According to r2SCAN, MnZnSb₂O₇ [C2] (ε_[010] = -1.6%, uniaxial) has a maximum spin magnetic moment on a single atom of 4.537 μB, an energy difference ΔE with respect to the unstrained lattice of 0.482 meV/atom and a uniaxial tensile stress (negative in compression) of -0.494 GPa.
At the GW (G0W0@PBE) level, MgO [F-43m] shows a calculated Eg^dir of 5.758 eV. In experiments on MgO (Fm-3m), the band gap is 7.7 eV (direct, optical).
According to HSE06@PBE, Cs₂TaNbO₆ [Fm3̄m] has a calculated Eg^dir of 3.269 eV.
According to HSE06@PBE, SrHfO3 [Pnma] has a calculated Eg^dir of 6.030 eV. In experiments on SrHfO3 (Pnma), the band gap is 6.1 eV (film, spectroscopic ellipsometry).
At the MEAM (force field) level, MnCoNi₂ [Pmmm] shows a mean atomic volume of 11.3 Å³ per atom.
At the GW (G0W0@PBE) level, rutile GeO₂ [P4₂/mnm] (at 8 GPa) shows a calculated Eg^dir of 4.570 eV. Experimentally, GeO2 (rutile, P42/mnm) at ambient pressure has a band gap of 4.6 eV (single crystal, spectroscopic ellipsometry).
At the r2SCAN level, α-GaPO₄ (remark: doubtful: it includes the strain energy of another functional's geometry) shows a formation energy per atom of -2.35 eV/atom. Experiment gives it a formation enthalpy of -1413 kJ/mol, or -2.441 eV/atom (trigonal).
At the revPBE level, SiC [Pmm2] shows an electronic DOS in a window of about ±0.2 eV centered on the Fermi energy of 0.146 states/eV per atom.
According to SevenNet-0 (machine-learned potential), CaMgTi2O6 [Imm2] has a formation energy per atom of -3.01 eV/atom.
According to r2SCAN, MgInAlO₄ [R3m] (ε_[11̄00] = -1%, uniaxial) has an energy difference ΔE with respect to the unstrained lattice of 0.638 meV/atom and a uniaxial tensile stress (negative in compression) of -1.824 GPa.
According to PBEsol, Mg₂LaTe₃F [P6̄m2] ((0001) plane strained biaxially by +1.6%) has a minimum optical phonon frequency ω_min at the Γ point (imaginary modes negative) of 63.24 1/cm and an average high-frequency dielectric constant of 8.656.
According to PBE, Sn5Ge4Si [R3m] has a formation energy per atom of 0.07 eV/atom.
According to MACE-MPA-0 (machine-learned potential), WSiC₂ [R3m] has a minimum optical phonon frequency ω_min at the Γ point (imaginary modes negative) of 151.6 1/cm.
According to r2SCAN, ordered Sc₀.₅In₀.₅N [P3m1] (remark: without LO-TO splitting) has an ω_max(Γ) of 572 1/cm.
According to SevenNet-0 (machine-learned potential), RuRhAl [Pmmm] has an arithmetic mean of the Voigt and Reuss shear moduli of 35.09 GPa, an E_Hill of 99.20 GPa, a Poisson's ratio from the Hill-averaged bulk and shear moduli of 0.413, an isotropic aggregate VP of 5.651 km/s, a speed of sound (shear waves, polycrystal) of 2.172 km/s and a θD from elastic constants of 284.2 K.
At the SevenNet-l3i5 (machine-learned potential) level, Sr2MnFeO6 [P4/mmm] (+0.75% biaxial strain in the (001) plane) shows a mean atomic volume of 12.0 Å³ per atom.
According to PBE, SrPbSnTiO6 [I-4] (-0.75% biaxial strain in the (100) plane) has a hole conductivity effective mass (directional harmonic mean) of 1.274 m_e.
According to SCAN, Na₃VAs₂Cl₂ [Fmm2] (at 0.5 GPa) has a hole conductivity effective mass (directional harmonic mean) of 0.499 m_e.
According to PBE, TaSbO₅ [Pm] has a mean bond length between the Sb site and its 6 nearest neighbours of 1.993 Å.
According to PET-MAD-S 1.6 (machine-learned potential), Na₂InClBr₂ [P3m1] has a minimum optical phonon frequency ω_min at the Γ point (imaginary modes negative) of 37.19 1/cm.
According to vdW-DF-cx, AlB₂N₃ [Fmm2] has a mean atomic volume of 9.8 Å³ per atom.
At the HSE06@PBE level, CaZn2S2Se [P3m1] shows a calculated Eg^dir of 2.660 eV.
At the revPBE level, AgCu₂Ni [F4̄3m] (fixed AgCu₂Al cell) shows an electronic DOS in a window of about ±0.2 eV centered on the Fermi energy of 0.511 states/eV per atom, a ⟨vF⟩ of 5.213 10⁵ m/s and a maximum spin magnetic moment on a single atom of 0.000 μB.
At the r2SCAN level, a 2D sheet of MoVS₃Te (in-plane εxx = εyy = +2.4%) (remark: doubtful) shows a vacuum work function of 6.00 eV.